First-principles data

When GaTi6BSb (space group P-6, no. 174) (under 8 GPa) is calculated with LDA, the average DOS within approximately ±0.2 eV of the Fermi level is 0.641 states/eV per atom.
Measurements on ZrO2 (monoclinic, P21/c) find a highest zone-centre phonon of 757 cm⁻¹ (highest Raman-active mode, Raman spectroscopy). We ran r²SCAN on anatase-type ZrO2 (space group I41/amd) (remark: without LO-TO splitting) and found that its highest Γ-point phonon frequency is 619 1/cm.
We ran PBE on ordered W0.4Mo0.6N (space group P-6m2, no. 187) (+1.6% uniaxial strain parallel to [0001]) and found that its V/N is 10.4 Å³ per atom.
When ScAlB2N4 (space group P1) (P1 order with 67% unlike pairs) is calculated with optB86b-vdW, the orientationally averaged effective hole mass (harmonic average) is 1.226 m0.
As measured, Ga1.5Al0.5O3 (alloy, monoclinic beta, C2/m) has a band gap of 5.15 eV (film, XPS energy loss onset). We ran GLLB-SC on ordered Ga1.5Al0.5O3 (space group R3, no. 146) ((0001) in-plane biaxial strain of +3%, no out-of-plane cell relaxation) and found that its theoretical Eg (direct) is 4.479 eV.
We ran MEAM (force field) on Co6Pd intermetallic (space group P-3m1, no. 164) (-1.5% biaxial strain parallel to (0001)) and found that its strain energy is 6.551 meV/atom and its average in-plane stress (tensile positive) is -6.184 GPa.
When the indium tin niobium oxide InSn2NbO6 (space group P4/mmm, no. 123) is calculated with PBEsol (remark: doubtful), the orientationally averaged effective hole mass (harmonic average) is 0.660 m0.
When V6O13 (space group C2/m) is calculated with r²SCAN+rVV10, the average DOS within approximately ±0.4 eV of the Fermi level is 0.227 states/eV per atom, the spin polarization P close to the Fermi level is 97.48 % and the largest on-site spin moment is 0.775 Bohr magnetons.